DFT results

Task: estimate the non-SCC DFTB (tight binding) result for alpha-cristobalite SiO2 (P41212) (at 6 GPa).
Answer: volume 10.3 Å³ per atom
As measured, SiO2 (P41212) at ambient pressure has a volume of 14.27 Å³/atom (diffraction).

Q: What does PBEsol give for trigonal CdBeSSe (P3m1, #156)?
A: The formation energy is -0.68 eV per atom.

Task: estimate the PET-OMAD-S (machine-learned potential) result for Ag (Fm-3m).
Answer: shear modulus (Hill average) 40.62 GPa, Young's modulus (Hill average) 108.8 GPa, elastic constant C11 148.2 GPa, elastic constant C12 94.60 GPa, elastic constant C44 53.70 GPa and Poisson's ratio (Hill average) 0.339
In the lab, it shows a shear modulus of 28 GPa (single crystal), a Young's modulus of 80 GPa (bulk), a C11 of 124 GPa (single crystal, 300 K), a C12 of 93.67 GPa (single crystal, 293 K, adiabatic), a C44 of 44.8 GPa (single crystal, 293 K, ultrasonic) and a Poisson's ratio of 0.37 (fcc, annealed).

Q: What does r2SCAN+D3(BJ) give for 2H-SnS2 (P-3m1) (+0.5% biaxial strain in the (0001) plane)?
A: The theoretical smallest direct gap is 2.258 eV.
In experiments on unstrained SnS2 (CdI2 type, P-3m1), the smallest direct gap is 2.88 eV (single crystal, forbidden direct transitions, optical absorption).

Task: estimate the PET-OMat-S (machine-learned potential) result for AlB2-type zirconium boride (P6/mmm, #191).
Answer: bulk modulus 226 GPa
Experimentally, it has a bulk modulus of 240.1 GPa (single crystal, 300 K, rectangular parallelepiped resonance).

Task: estimate the PBEsol result for cubic Laves phase LuAl₂ (Fd3̄m, #227).
Answer: electron-phonon coupling constant λ 0.377 and electrons' mean free path at 300 K 6.726 nm

Q: What does PET-OMat-S (machine-learned potential) give for LaAlGe (I41md) (at 0.5 GPa)?
A: The volume is 23.5 Å³ per atom.
In experiments on LaAlGe (I41md) at ambient pressure, the volume is 23.23 Å³/atom (diffraction).

Task: estimate the PBE result for bcc elemental rubidium.
Answer: volume 90.7 Å³ per atom
Experiment gives it a volume of 88.70 Å³/atom (90 K, diffraction).

Task: estimate the LDA result for rhombohedral KO₃Br (R3m, #160) ((0001) biaxial strain, ε∥ = +3.6%, ε⊥ = 0).
Answer: theoretical smallest direct gap 3.875 eV

Q: What does PBEsol+D3 give for delafossite CuAlO2 (R-3m) (+1% biaxial strain in the (0001) plane, other dimensions held)?
A: The theoretical band gap is 1.95 eV.

Task: estimate the PBEsol result for LiZnP (F-43m) (at 3 GPa).
Answer: bulk modulus 83 GPa

Task: estimate the LDA result for tetragonal Pb₂SnSe₂Te (I4/mmm, #139).
Answer: elastic constant C44 15.18 GPa, Poisson's ratio (Hill average) 0.269, longitudinal speed of sound in a polycrystal 3.425 km/s, transverse speed of sound in a polycrystal 1.925 km/s and elastic Debye temperature 209.6 K

Task: estimate the r2SCAN result for RhCu (P3m1).
Answer: volume 12.8 Å³ per atom

Task: estimate the PET-MAD-S 1.6 (machine-learned potential) result for rhombohedral K₄ZnAs₂ (R3̄m, #166) ((0001) in-plane biaxial strain of -1%).
Answer: volume 35.6 Å³ per atom
As measured, unstrained K4ZnAs2 (R-3m) has a volume of 36.67 Å³/atom (293 K, diffraction).

Q: What does PET-MAD-S 1.6 (machine-learned potential) give for wurtzite GaN (P63mc)?
A: The mean lattice thermal conductivity at 300 K is 215.2 W/(m K), the lattice thermal conductivity across the c axis at 300 K is 214.8 W/(m K), the lattice thermal conductivity along the c axis at 300 K is 216.1 W/(m K) and the mean lattice thermal conductivity at 300 K with a single isotope of each element is 291.9 W/(m K).
Experimentally, it has a thermal conductivity of 2.2 W/(cm K) (wurtzite, 300 K), a thermal conductivity of 2 W/(cm K) (single crystal, 1e+18 carriers per cm³, in the basal plane, 298 K, n-type, laser flash) and a thermal conductivity of 200 W/(m K) (along c).

Q: What does r2SCAN give for tetragonal SrCu₂Si₂ (I4/mmm, #139) (remark: doubtful: it includes the strain energy of another functional's geometry)?
A: The formation energy is -0.37 eV per atom.

Q: What does PBEsol give for half-Heusler ScNiSb (F-43m) (-1.2% uniaxial strain along [001])?
A: The volume is 18.2 Å³ per atom.

Task: estimate the PBE result for cubic HfNb₃C₄ (Pm3̄m, #221).
Answer: density of states within about 0.4 eV of the Fermi level 0.334 states/eV per atom and highest zone-centre vibration of the computed cell 638.8 cm⁻¹

Q: What does r2SCAN give for Pt (Fm-3m) (at 6 GPa)?
A: The electron-phonon coupling constant λ is 0.633 and the electrons' mean free path at 300 K is 5.662 nm.
In the lab, Pt (Fm-3m) at ambient pressure shows an electron–phonon coupling constant of 0.6 (empirical, from tunnelling, Tc and specific heat).

Task: estimate the PET-MAD-S 1.6 (machine-learned potential) result for trigonal TaVSi (P3m1, #156).
Answer: volume 15.6 Å³ per atom

Task: estimate the r2SCAN result for TiP-type zirconium monoarsenide (P6₃/mmc, #194) (at p = 8 GPa).
Answer: change in volume -5.512 %

Task: estimate the LDA result for L10 PdAu (P4/mmm).
Answer: bulk modulus 208 GPa

Task: estimate the PBEsol result for tetragonal TiMo₃ (P4/mmm, #123).
Answer: volume 15.2 Å³ per atom

Q: What does LDA give for cubic ScCuSn (F4̄3m, #216)?
A: The volume is 18.6 Å³ per atom.

Task: estimate the PET-MAD-S 1.6 (machine-learned potential) result for rhombohedral MoSiC₂ (R3m, #160).
Answer: shear modulus (Hill average) 108.4 GPa, Young's modulus (Hill average) 278.2 GPa, elastic constant C11 387.7 GPa, elastic constant C12 127.1 GPa, elastic constant C13 115.0 GPa and elastic constant C33 435.0 GPa

Task: estimate the PBEsol result for tetragonal NiCuAl₂ (P4/mmm, #123).
Answer: elastic Debye temperature 491.4 K

Task: estimate the LDA result for germanium (Ge).
Answer: volume 22.3 Å³ per atom
When it is measured, the volume is 22.63 Å³/atom (diffraction).

Task: estimate the PET-OMAD-S (machine-learned potential) result for rhombohedral ordered Ge₀.₂₅Si₀.₇₅ (R3m, #160).
Answer: shear modulus (Hill average) 48.00 GPa, Young's modulus (Hill average) 120.5 GPa, elastic constant C11 153.6 GPa, elastic constant C12 50.87 GPa, elastic constant C13 42.05 GPa and elastic constant C33 162.6 GPa

Task: estimate the rev-vdW-DF2 result for tetragonal ordered ZnS₀.₅Te₀.₅ (P4̄m2, #115).
Answer: hole mass (harmonic mean over directions) 0.220 m_e

Q: What does PBEsol give for 3C-carborundum (F4̄3m, #216) (+1.5% uniaxial deformation along [111])?
A: The lattice constant a is 4.374 Å, the density is 3.183 g/cm³, the mean distance to the nearest neighbour is 1.890 Å, the shortest distance from Si to its first shell of neighbours is 1.890 Å, the longest distance from Si to its first shell of neighbours is 1.907 Å and the mean transverse strain is -0.137 %.
In the lab, unstrained SiC (fcc, F-43m) shows a = 4.35 Å. In the lab, unstrained SiC (β, F-43m) shows a density of 3.22 g/cm³ (X-ray density).

Task: estimate the PBE result for pyrite-type rhodium diselenide (Pa3̄, #205) (using the OsSe₂ cell parameters).
Answer: theoretical band gap 0.00 eV
Measurements on unstrained RhSe2 (phase not stated) find an optical gap of 0.6 eV (298 K).

Q: What does PBE+D3 give for rhombohedral cadmium(II) chloride (CdCl₂) (R3̄m, #166) (at p = 3 GPa)?
A: The volume is 22.9 Å³ per atom.
As measured, CdCl2 (R-3m) at ambient pressure has a volume of 24.94 Å³/atom (diffraction).